* NbP (I41md), neutral Nb vacancy, 36-atom cell, Nb-rich: RPBE (remark: doubtful: it includes the strain energy of another functional's geometry) formation energy 4.31 eV
* cubic ordered Ba$_{0.5}$Sr$_{0.5}$NbO$_{3}$ (Fm$\bar{3}$m), neutral Nb monovacancy (V$_{\mathrm{Nb}}$), supercell of 30 atoms: DFT (PBEsol) DOS within ~0.4 eV of E$_{F}$ 0.074 states/eV per atom
* face-centered cubic palladium, neutral H interstitial (H$_{\mathrm{i}}$), supercell of 27 atoms: DFT (PBEsol) (remark: doubtful) DOS within ~0.4 eV of E$_{F}$ 1.478 states/eV per atom
* alpha-alumina(0001), d$_{slab}$ = 8.7 Å: DFT (PBEsol) ionization potential (IP) 6.67 eV
* SnSi5 (P3m1): DFT (PBE) (remark: doubtful: it includes the strain energy of another functional's geometry) formation energy from the elements 0.12 eV per atom
* ZrN (I4/mmm), neutral Zr vacancy, under +3% of biaxial strain in the (001) plane, 32-atom cell: DFT (PBE) DOS within ~0.4 eV of E$_{F}$ 0.343 states/eV per atom
* cubic titanium dioxide (Fd$\bar{3}$m), F at the O position (F$_{\mathrm{O}}$), dopant: F, 6.25%: DFT (PBE) unit cell dimension a 8.437 angstrom, average distance from the dopant site to its 2 nearest neighbors 1.953 angstrom, relative change in mean atomic volume 1.533 %
* zinc-blende aluminum arsenide: GFN1-xTB (tight binding) V/N 21.7 Å3/atom; vs experiment: volume 22.67 Å³/atom (diffraction)